Within HSE06, Li2ZnGeTe4 (I-42m) is found to have a formation energy per atom of -0.61 eV/atom.
Within r2SCAN+D4, RbICl2 (P6_3/mmc, no. 194) (remark: doubtful: it includes the strain energy of another functional's geometry) is found to have a formation energy per atom of -1.35 eV/atom. Experiment gives RbICl2 (Pnma) a formation enthalpy of -491.3 kJ/mol (powder, reaction calorimetry with aqueous silver nitrate).
KCuS (Cmcm, no. 63) was studied in LDA, where its formation energy per atom equals -0.77 eV/atom.
Within PET-MAD-S 1.6 (machine-learned potential), V3PdN (Pm-3m, no. 221) is found to have a formation energy per atom of -0.72 eV/atom.
Within MS-PBEl, CaPdPtGe2 (I-4m2, no. 119) (remark: doubtful: it includes the strain energy of another functional's geometry) is found to have a formation energy per atom of -0.78 eV/atom.
Pt2FePd5 (I4/mmm) was studied in TPSS (remark: doubtful: it includes the strain energy of another functional's geometry), where its formation energy per atom equals -0.07 eV/atom.
Sc2C (Pnnm) was studied in PBEsol, where its formation energy per atom equals -0.42 eV/atom.
LaOH (F-43m, no. 216) was studied in SevenNet-0 (machine-learned potential), where its formation energy per atom equals -2.25 eV/atom.
Within r2SCAN+SOC, Y2NBi (P4/nmm, no. 129) is found to have a formation energy per atom of -1.51 eV/atom.
Within MACE-MPA-0 (machine-learned potential), Ag2Ga3 (P-3m1) is found to have a formation energy per atom of 0.04 eV/atom.
Within PET-MAD-S 1.6 (machine-learned potential), Mg3BeH4F4 (C2, no. 5) is found to have a formation energy per atom of -1.81 eV/atom.
GaAl5 (P-3m1) was studied in r2SCAN, where its formation energy per atom equals 0.03 eV/atom.
Sc3Os3Ge2Si (P-62m, no. 189) was studied in r2SCAN, where its formation energy per atom equals -0.85 eV/atom.
Ti2RuAl5 (Cmmm, no. 65) was studied in r2SCAN, where its formation energy per atom equals -0.51 eV/atom.
Within HSE06, ScAlSi (I4_1md, no. 109) (remark: doubtful: it includes the strain energy of another functional's geometry) is found to have a formation energy per atom of -0.46 eV/atom.
Within RPA@PBEsol, WTi2C3 (Amm2, no. 38) (remark: doubtful: it includes the strain energy of another functional's geometry) is found to have a formation energy per atom of -0.13 eV/atom.